Computed values

Compound	Symmetry	System	Method	Remark	Result	observed
V2CaO4	P-1	-	r2SCAN+U	-	largest atomic moment 1.49 μB; magnetisation 0.00 T; lead of parallel spins over the best other order -29 meV per magnetic atom	V2CaO4 (antiferromagnetic low-temperature phase, P21/c): ordered moment = 1.06 μB (for V, neutron powder diffraction)
PbTlLiO4	Imma	-	HSE	-	calculated band gap 1.97 eV	-
NiS2	P-3m1	-	r2SCAN+rVV10	-	volume 15.6 Å³/atom	NiS2 (Pa-3): volume = 15.32 Å³/atom (295 K, diffraction)
ZnTlCsSiTe4	C2/c	-	Boltzmann equation in r2SCAN	-	share of the lattice thermal conductivity that is tunnelling between modes at 300 K by the Boltzmann equation in r2SCAN 52.41 %; mean width of the phonons, as a share of their frequency, at 300 K by the Boltzmann equation in r2SCAN 6.35 %	-
Ti13Sc5MgN20	P1	wavelength: 633, thickness: 10	r²SCAN	-	mean absorption of a small sphere in water from 400 to 700 nm 16.1 μm² per μm³; mean absorption of a small sphere in water from 700 to 1350 nm 17.8 μm² per μm³; mean ε2 of the transitions between bands from 800 to 2500 nm 24.2	-
Mg2GeS3	P-3m1	-	HSE06+D3	-	calculated band gap 1.24 eV	-
CdHgGeS4	I-4	-	r2SCAN+rVV10	-	volume 23.2 Å³/atom	-
YGeSi	Cmcm	-	r²SCAN	-	density 5.02 g/cm³; energy above competing phases 68 meV/atom; cohesive energy 4.83 eV/atom; states at Fermi level 0.41 per eV per atom	-
CaC2	Cmcm	-	r²SCAN	-	density 2.77 g/cm³; energy above competing phases 152 meV/atom; cohesive energy 5.85 eV/atom; states at Fermi level 0.19 per eV per atom	CaC2 (C11 tetragonal, I4/mmm): density = 2.22 g/cm³
Hf3NH3	R3m	-	r²SCAN	-	bulk modulus 183 GPa	-
Ni10Ge2SbO16	R-3m	-	r²SCAN	-	density 6.32 g/cm³; energy above competing phases 67 meV/atom; cohesive energy 4.83 eV/atom; states at Fermi level 0.34 per eV per atom	-
VN	I4/mmm	-	r²SCAN	-	calculated band gap 0.00 eV	VN (NaCl type, Fm-3m): band gap = 0 eV (a metal, no gap)
BiDy3K4S8	R-3m	-	HSE	4f levels left out	calculated band gap 3.23 eV	-
Co2Ti10N5I3	P-4m2	-	GGA-PBEsol	the magnetic order is undecided	net moment 0.10 μB/atom	-
pyrochlore Re2Cd2O7	-	gap: HSE06, wavelength: 248, period: 100, width: 30, height: 150	Meep, on r2SCAN	-	wire-grid extinction ratio at 248 nm 19.5 dB; wire-grid transmittance at 248 nm 45 %	-
FeCo4Ni2CuB4	Pm	double counting: fixed, bands: r2scan, kelvin: 600	r2SCAN+DMFT at 600 K with a fixed double counting	-	resistivity's change with a tenth of the assumed scattering rate 25 %; paramagnet's electronic thermal conductivity at 600 K by DMFT 15.7 W/(m K)	-